Computed values

CsCl-type AgLi(110) slab [Pm-3m, No. 221], 4.4 Å thick film by GGA-PBEsol -> computed band gap 0.00 eV
CsErSe4 [P4/nbm] by r²SCAN (remark: not the ground state) -> computed band gap 0.00 eV
ordered AlAs₀.₅P₀.₅(11-20) slab [P3m1, No. 156], 9.8 Å thick film by HSE06@PBE -> computed band gap 2.34 eV
monoclinic HfO₂ by HSE06@PBE -> computed band gap 5.86 eV; vs measured: band gap = 5.8 eV (monoclinic)
RuNiSi2 [P4/mmm] by RPBE -> computed band gap 0.00 eV
4H-GaSe by GLLB-SC -> computed band gap 1.73 eV; vs measured: GaSe (P63mc): band gap = 3.0 eV (film, 2 layers, 77 K, scanning tunnelling spectroscopy)
1T-SnSSe, freestanding sheet, 3-layer stack by PBE+D3(BJ) -> computed band gap 0.64 eV; vs measured: SnSSe (alloy, P-3m1): band gap = 1.59 eV (nanostructure, diffuse reflectance)
Al₃Ga₂In₃P₃N₅ [Cm, No. 8] by HSEsol -> computed band gap 0.00 eV
CuPt-ordered In₀.₅Ga₀.₅P(11-20) slab, 8.0 Å thick film by HSE06@PBE -> computed band gap 1.96 eV; vs measured: bulk In0.5Ga0.5P (CuPt-ordered, R3m): band gap = 1.85 eV (298 K, ordered alloy, smallest gap observed)
ordered Hf₀.₂₅Ti₀.₇₅O₂ [I-42m, No. 121] by HSE -> computed band gap 4.08 eV
SiO₂(010) slab [Cc, No. 9], 4.4 Å thick film by DFT-LDA -> computed band gap 5.28 eV; vs measured: bulk SiO2 (amorphous): band gap = 8.9 eV (approximate)
CaMgRh4O8 [F-43m] by HSE -> computed band gap 3.08 eV